Simulation summary

PBEsol predicts that anti-ThCr2Si2-type La₂BiO₂ has a theoretical density of 7.53 g/cm³, an E_hull (compound itself excluded from the hull) of -97 meV atom⁻¹ and a DOS at the Fermi level of 0.16 per eV per atom.

HSE06 predicts that LiZr₂RhIrCuSn₂ (No. 160) has a calculated energy band gap of 0.95 eV.

r2SCAN+U gives the NiCr₂GeO₆(011̄2) surface (No. 146) (remark: may be polar) a γ_surf of 1.70 J m-2.

r2SCAN, from the Fermi surface gives Y₃Te₂Se (No. 164) an average Drude plasma frequency of 4.43 eV.

r²SCAN gives Be2SiS4 (I-4) a calculated energy band gap of 2.95 eV.

HSE06 predicts that Li2Sc3Mg2Ni4Zn3Sb7 (I-4m2) has a calculated energy band gap of 0.00 eV.

r²SCAN predicts that double perovskite Sr₂AlNbO₆ (temperature: 300) has a lattice thermal conductivity κL in the c direction at 300 K from the phonon BTE with the r2SCAN functional of 9.06 W m-1 K-1.

r²SCAN predicts that Hf₃B₂C₂ (No. 166) has a ΔHf of -1.06 eV/atom.

r2SCAN, quasi-harmonic to first order gives Cu₄ZnSn (No. 216) a direction-averaged linear expansion coefficient αL(300 K) computed with the r2SCAN functional of 22.5 ppm/K, a Grüneisen γ (300 K, r²SCAN) of 2.84 and a r2SCAN thermal pressure coefficient at 300 K of 8.22 MPa/K.

Boltzmann equation in r2SCAN+rVV10 gives HgCd₃Se₄ (No. 215) (temperature: 300) a direction-averaged lattice contribution to the thermal conductivity at 300 K from Boltzmann transport theory at the r2SCAN level of 1.18 W m-1 K-1, a lattice thermal conductivity along the least conductive direction at 300 K (BTE, r2SCAN) of 1.18 W m-1 K-1, a lattice thermal conductivity anisotropy ratio κ_max/κ_min at 300 K (BTE, r2SCAN) of 1.00, a mode-averaged phonon linewidth normalized by frequency at 300 K in r2SCAN with van der Waals corrections of 3.4 % and a Wigner coherence term as a fraction of the total lattice thermal conductivity at 300 K (r2SCAN, Boltzmann transport) of 8.85 %.

r²SCAN gives the (10-1) surface of Mg2Ti3O8 (P-1) a γ_surf of 0.98 J m-2.

r²SCAN predicts that CoNiH2 (Pmma) has a ΔHf of 0.09 eV/atom.

r2SCAN+rVV10 gives MgTe (No. 136) a calculated energy band gap of 3.06 eV. Experimentally, MgTe (F-43m) has a band gap of 3.67 eV (2 K).

r²SCAN predicts that Mn₃Co₃GeSiP (No. 174) has a volume per atom of 12.0 A^3/atom.

r²SCAN gives Sc₃Os₃Ge₂B (No. 174) a ΔHf of -0.58 eV/atom.

Boltzmann equation in r2SCAN+U gives V₂SiO₄ (No. 227) (remark: without scattering by spins) a ratio of maximum to minimum directional lattice thermal conductivity at 300 K from the Boltzmann transport equation with r2SCAN+U of 1.00, a minimum over directions of the lattice thermal conductivity κl at 300 K from Boltzmann transport using r2SCAN with a Hubbard U correction of 39.59 W m-1 K-1 and an average κ_lat (r2SCAN+U, 300 K) of 39.6 W m-1 K-1.

r²SCAN gives Zr2GaC (P63/mmc) a K0 of 137 GPa.

HSE06 predicts that MgZnBr₄ (No. 63) has a calculated direct gap Eg^dir of 4.06 eV.

HSE06 predicts that SnSbTe3 (R-3) has a volume per atom of 36.5 A^3/atom.

Boltzmann transport at a constant relaxation time (r2SCAN's bands fitted to HSE06's, with spin-orbit coupling) gives realgar (As4S4) (P21/c) an inertial (conductivity) effective mass at 10²¹ holes/cm³ and 600 K of 2.72 m0, a thermoelectric power for 10²¹ holes/cm³ at 600 K assuming a constant relaxation time of 103 μV K⁻¹, a best-to-worst-axis S²σ ratio at 600 K, at the electron concentration that maximises the best-axis S²σ of 1.8, a best-to-worst-axis S²σ ratio at 600 K, at the hole concentration that maximizes the best-axis S²σ of 4.5, a Nv*K* (n-type, n = 10²¹ cm⁻³, T = 600 K) of 0.7 and a Fermi surface complexity factor at a hole concentration of 10²¹ cm⁻³ and 600 K of 0.6.

HSE06+D3, of the electrons alone, at long wavelengths gives zinc-blende GaP (No. 216) a Δn of 0.000 and an optical index n of 2.964. When GaP (F-43m) is measured, the refractive index is 3.3 (at 650 nm).

PBEsol predicts that ScTi₂B₆ (No. 191) has a lowest principal resistivity ρ_min at 300 K (phonon scattering only) of 6.08 uOhm cm, a ρ_max/ρ_min over crystal directions of 1.86, a phonon-limited electrical resistivity at 77 K from the Ziman formula of 0.15 uOhm cm, a phonon-limited (1/ρ)(dρ/dT) at T = 300 K of 0.561 % per K, an electron momentum relaxation time at 300 K (Drude model) of 35.9 fs and a ħω_p (PBEsol) of 4.35 eV.

r²SCAN gives K2Co4AsTe3 (Amm2) a theoretical density of 5.32 g/cm³, an E_hull (compound itself excluded from the hull) of 139 meV atom⁻¹, an E_coh of 3.37 eV/atom and a DOS at the Fermi level of 0.17 per eV per atom.

r²SCAN predicts that SrTiN₂ (No. 129) has a calculated direct gap Eg^dir of 1.18 eV. In experiments on it, the band gap is 1.63 eV (polycrystal, optical absorption edge).

r2SCAN+rVV10 predicts that the Ag₃Pb₂Si₃P₆(110) surface (No. 217) has a work function of 4.96 eV.

r²SCAN predicts that Mg₂Fe₃GeSi₂N₈ (No. 1) has a shear modulus of 84 GPa and a modulus of elasticity of 218 GPa.

phonons at Γ and the response to a field (r2SCAN+rVV10) predicts that MgTe₉ (No. 5) (temperature: 600, bands: hse06, carriers: holes, doping: 19) has a zero-frequency dielectric constant ε(0) given to AMSET of 36.6 and an effective phonon energy for polar optical scattering of 11 meV.

G0W0 from r2SCAN gives tetragonal SnP a G0W0 electron lifetime at 2 eV of 18.0 fs, a hot-electron inelastic mean free path at 2 eV calculated with G0W0 of 14.4 nm, a hot-electron inelastic mean free path at 5 eV calculated with G0W0 of 2.7 nm, a τh at 2 eV (G₀W₀) of 16.2 fs and a hot-hole inelastic mean free path λh at 2 eV from one-shot GW of 13.0 nm.

r2SCAN+rVV10 predicts that the (100) surface of PbSn2GeTe4 (Cm) has a γ_surf of 0.38 J m-2.

r2SCAN+rVV10 predicts that Mg₄GeTe₅ (No. 166) has a ΔHf of -0.79 eV/atom.

Boltzmann equation in PET-MAD, on a structure that the potential relaxed and DFT didn't predicts that Au₃NbTe₄ (No. 215) (temperature: 300) has a relative weight of the Wigner coherence term in κ_lat at 300 K (BTE with an ML interatomic potential) of 2.94 %, a proportion of heat-carrying phonon scattering due to 4-phonon interactions at 300 K (Peierls-Boltzmann equation, machine-learning force field) of 31.9 %, a Λ at κ_cum/κL = 0.5 (MLP-based phonon BTE, 300 K) of 165.0 nm, a κ_lat (a axis, 300 K, MLIP-BTE) of 1.96 W m-1 K-1, a κL along b at 300 K (BTE, MLIP) of 1.96 W m-1 K-1 and a c-axis κ_lat at 300 K from Boltzmann transport with a machine-learned force field of 1.96 W m-1 K-1.

Meep, on r2SCAN gives DyLuNi₃P₃O (No. 129) a wire grid polarizer contrast ratio at 193 nm of 37.6 dB and a wire-grid polarizer transmittance at 193 nm of 26 %.